formula & space group & system & theory & remark & result & lab value \\
\hline
SnSiC₂ & P-4m2, no. 115 & - & PBEsol & - & mean atomic volume 12.9 Å³/atom & - \\
GaTe & - & two-dimensional crystal, biaxial strain ε_∥ = -2% & r²SCAN+rVV10 & - & conduction band minimum below the vacuum level 3.67 eV & - \\
NiCoW₄ & R-3m, no. 166 & P = 6 GPa & PBEsol & - & relative volume change -2.341 % & - \\
Rh & Fm-3m & - & WC & - & bulk modulus B 291 GPa & bulk modulus = 269 GPa \\
MgCd₂S₃ & P3m1, no. 156 & - & WC & - & electron band mass 0.16 mₑ & - \\
MoTe₂ & - & two-dimensional crystal & PBEsol & - & workfunction 4.55 eV & - \\
GeBi₂Te₄ & - & two-dimensional crystal & PET-OMAD-S (machine-learned potential) & without LO-TO splitting & highest Γ-point phonon frequency 173 cm⁻¹ & - \\
beta-Si3N4 & P63/m & - & r2SCAN & - & calculated minimum direct energy gap 5.178 eV & Si3N4 (Fd-3m): band gap = 4.85 eV (powder, soft X-ray emission and absorption) \\
Sn₂Li₂O₅ & Ccc2, no. 37 & under uniaxial strain of +1.5% in the [010] direction, other dimensions fixed & rigid-ion Morse (force field) & - & strain energy 0.832 meV/atom; uniaxial stress σ (positive in tension) 1.127 GPa & - \\
SnTiSr₂O₆ & Fm-3m, no. 225 & at the lattice parameters of Ba₂TiSnO₆ & PBEsol & - & static k value 98.0 & - \\
TiBa₃O₅ & I4/mcm, no. 140 & - & vdW-DF2 & - & calculated minimum direct energy gap 2.784 eV & - \\
SnReSe4 & P-3m1 & - & RPBE & - & average DOS within approximately ±0.4 eV of the Fermi level 0.486 states/eV per atom & - \\